{"compound": "Pb2MnSiO6", "space_group": "P21/m", "method": "r2SCAN+U", "volume [Å³/atom]": 13.5}
{"compound": "tetragonal Hg₂SiTe₄", "space_group": "I4̄2m", "method": "r2SCAN+rVV10", "density [g/cm³]": 6.77, "cohesive energy [eV/atom]": 2.39}
{"compound": "orthorhombic B₂CoNb", "space_group": "Pnma", "method": "GGA-PBE", "bulk modulus [GPa]": 283}
{"compound": "Ag2BaSnTe4", "space_group": "I222", "method": "r²SCAN", "density [g/cm³]": 5.87, "energy above competing phases [meV/atom]": 3, "cohesive energy [eV/atom]": 3.17}
{"compound": "Sc4GaAs", "space_group": "I422", "method": "r²SCAN", "largest atomic moment [μB]": 0.43, "magnetisation [T]": 0.31, "size of the spin polarisation at Fermi level [%]": 13, "lead of parallel spins over the best other order [meV per magnetic atom]": 12}
{"compound": "Ag2PbCu2Pd2O8", "space_group": "Fmmm", "method": "r²SCAN", "remark": "the magnetic order is undecided", "net moment [μB/atom]": 0.05}
{"compound": "hexagonal MnO", "space_group": "P6̄m2", "system": "start: HSE06", "method": "spin-polarised G0W0@HSE06", "margin from the conduction edge up to the lowest empty d level by G0W0 from HSE06 [eV]": 1.75}
{"compound": "orthorhombic KMo₂O₆", "space_group": "Pmmn", "method": "r²SCAN", "volume [Å³/atom]": 13.3}
{"compound": "monoclinic Cr₃F₁₂Li₄", "space_group": "C2", "method": "r2SCAN+U", "calculated band gap [eV]": 1.24}
{"compound": "FeO(OH)", "space_group": "P213", "method": "r²SCAN", "volume [Å³/atom]": 7.8, "expt.": "FeO(OH) (Cmc21): volume 9.31 Å³/atom (diffraction)"}
{"compound": "orthorhombic Cd₃Mg₂Pb₄", "space_group": "Cmme", "method": "r²SCAN", "density [g/cm³]": 8.68, "cohesive energy [eV/atom]": 2.01, "states at Fermi level [per eV per atom]": 0.39}
{"compound": "tetragonal Au₂Nb₂Ta", "space_group": "I4/mmm", "system": "no spin", "method": "r²SCAN", "bulk modulus [GPa]": 194}
{"compound": "monoclinic BCuS₃Zn", "space_group": "Cc", "method": "r²SCAN", "energy of formation [eV/atom]": -0.60}
{"compound": "orthorhombic Ba₂KS₄Sc", "space_group": "Cmmm", "system": "start: HSE06", "method": "derived from G0W0@HSE06", "widening of HSE06's gap by G0W0 [eV]": 0.88}
{"compound": "cubic H₃MnNa", "space_group": "Pm3̄m", "system": "double counting: fixed, kelvin: 600", "method": "PBEsol+DMFT at 600 K with a fixed double counting, paramagnetic", "paramagnet's gap by DMFT [eV]": 0.0, "paramagnet's largest lasting local moment along one axis by DMFT [μB]": 3.5, "largest instantaneous local moment along one axis by DMFT [μB]": 3.60}
{"compound": "tetragonal CFe₂Si₂Th", "space_group": "P4/mmm", "method": "r²SCAN", "remark": "the magnetic order is undecided", "largest atomic moment [μB]": 1.88, "magnetisation [T]": 0.00, "size of the spin polarisation at Fermi level [%]": 0.0, "lead of parallel spins over the best other order [meV per magnetic atom]": -1}